crystal  space group  theory  volume per atom [Å³/atom]  experiment
Co2PdSe4  C2/m, monoclinic  r2SCAN meta-GGA  17.7  -
Ru2Ir  Cm  r2SCAN meta-GGA  13.7  -
Ba4PdAu  P4/mmm, tetragonal  r2SCAN meta-GGA  40.2  -
Zr3Pd4As4  Pm, monoclinic  r2SCAN meta-GGA  18.2  -
(C6H10N2)Cl2  P-1, triclinic  r²SCAN+rVV10  9.6  volume 9.82 Å³/atom (100 K, diffraction)
HfTiNiRh  F-43m, cubic  r2SCAN meta-GGA  15.4  -
Pd3In2Se2  R-3m, rhombohedral  r2SCAN meta-GGA  19.8  -
manganese antimonate  P321, trigonal  r²SCAN+U  11.9  volume 11.75 Å³/atom (diffraction)
CuPd3O8  C2/m, monoclinic  r²SCAN+rVV10  11.1  -
Sr2LuCrO6  C2/m  r²SCAN+U  12.7  -
MgSn2  I41/amd, tetragonal  r2SCAN meta-GGA  25.3  -
LaTh3Se4  Cmmm  r²SCAN+rVV10  26.4  -
Mg14ZnAlO16  Pmmm, orthorhombic  r2SCAN meta-GGA  9.5  -
KBiGeS4  P21/c  r²SCAN+rVV10  25.8  volume 26.33 Å³/atom (93 K, diffraction)
C15 EuRh2  -  r2SCAN meta-GGA  18.2  volume 17.73 Å³/atom (diffraction)
cadmium selenite  P21/c, monoclinic  r2SCAN meta-GGA  15.8  volume 15.42 Å³/atom (298 K, diffraction)
Fr4ZrSe4  I-42m, tetragonal  r²SCAN+rVV10  43.9  -
Pd3ZnSb8  R-3, rhombohedral  r2SCAN meta-GGA  23.6  -
HfFeSi2  Immm  r2SCAN meta-GGA  14.0  -
BaAlIO6  P312, trigonal  r2SCAN meta-GGA  14.4  -
Cs2TlInCl4  P2/m, monoclinic  r²SCAN+rVV10  36.4  -
Tl3ScSb2Te6  C2/m  r²SCAN+rVV10  32.7  -
BaPt2Ge2  C2/m, monoclinic  r2SCAN meta-GGA  23.2  -
Ba5V5O14  P1  r²SCAN+U  14.1  -